We ran HSE06@PBE on SiO2 (space group P6222) (+2% uniaxial strain along [0001]) and found that its calculated E_g (direct) is 7.624 eV. In experiments on unstrained SiO2 (P42/mnm), the optical gap is 8.75 eV (single crystal, 290 K, optical absorption threshold).

When tetragonal Sr2CuCl4I2 (space group I4/mmm) (at 4.5 GPa) is calculated with r²SCAN (remark: doubtful), the cell parameter a is 7.122 Å, the c lattice constant is 9.998 Å, the ρ is 4.155 g cm⁻³, the min. Cl–1NN distance is 2.188 Å, the longest center-to-vertex distance in the Cl coordination polyhedron is 2.188 Å and the ΔV/V is -14.87 %.

When monoclinic TaVSe5 (space group Pm) (at 1 GPa) is calculated with GGA-PBEsol, the longest center-to-vertex distance in the Se coordination polyhedron is 2.494 Å and the ΔV/V is -5.287 %.

We ran GGA-PBE on Ca2ZnN2 (space group I4/mmm) and found that its lowest zone-centre optic mode frequency (negative when imaginary) is 154.6 1/cm.